Simulation summary

[r²SCAN] Ba2PdZn4Si3 (P-4m2): V/N = 20.5 Å^3/atom
[r²SCAN] monoclinic BaYF5 (C2/c, monoclinic): V/N = 21.3 Å^3/atom
[r²SCAN] orthorhombic ScRh2Ga3 (Cmcm, orthorhombic): V/N = 16.3 Å^3/atom
[r²SCAN] tetragonal calcium sulphate (I41/a, tetragonal): V/N = 11.4 Å^3/atom; vs observed: CaSO4 (Cmcm): volume = 12.72 Å³/atom (diffraction)
[r2SCAN+rVV10] monoclinic Y6BiAs2Se3 (C2/m, monoclinic): V/N = 25.2 Å^3/atom
[r²SCAN] tetragonal TiTa2Al (P4/mmm, tetragonal): V/N = 17.1 Å^3/atom
[r²SCAN] cubic AcCuO3 (Pm-3m, cubic): V/N = 12.0 Å^3/atom
[r²SCAN] TiAl5 (Cmmm): V/N = 15.8 Å^3/atom
[r2SCAN+U] tetragonal Sr2NiCoO6 (I4/mmm, tetragonal): V/N = 11.2 Å^3/atom
[r²SCAN] rhombohedral Ba6Sr12Ca (R-3, rhombohedral): V/N = 61.1 Å^3/atom
[r2SCAN+rVV10] tetragonal La2ZnSnBi3 (P-4m2, tetragonal): V/N = 29.8 Å^3/atom
[r2SCAN+rVV10] AuGe4Te5 (I4/mmm): V/N = 25.3 Å^3/atom
[r2SCAN+U] tetragonal La3AcCu2O8 (P4mm, tetragonal): V/N = 14.7 Å^3/atom
[r2SCAN+rVV10] monoclinic Cs3Ce2PuSe6 (C2/m, monoclinic): V/N = 34.5 Å^3/atom
[r²SCAN] tetragonal Y2TiIr3Ge4 (P-4m2, tetragonal): V/N = 18.1 Å^3/atom
[r²SCAN] BaAg10Zn2 (Fmmm): V/N = 19.2 Å^3/atom
[r²SCAN] monoclinic Li3Mg2NpS6 (C2/m, monoclinic): V/N = 18.4 Å^3/atom
[r2SCAN+U] triclinic Bi5MnFe4O15 (P1, triclinic): V/N = 12.5 Å^3/atom
[r²SCAN] rhombohedral Pd12Cu6Sn (R-3, rhombohedral): V/N = 14.2 Å^3/atom
[r²SCAN] KPdBrF2 (Cmcm): V/N = 18.7 Å^3/atom
[r2SCAN+rVV10] orthorhombic Ba11InSb9 (Iba2, orthorhombic): V/N = 39.2 Å^3/atom
[r²SCAN] monoclinic Ag2Zn3Al2 (C2/m, monoclinic): V/N = 15.7 Å^3/atom
[r²SCAN] Ba3PbV4O14 (P-1): V/N = 16.1 Å^3/atom
[r2SCAN+rVV10] CsMo6Te7 (R-3): V/N = 27.9 Å^3/atom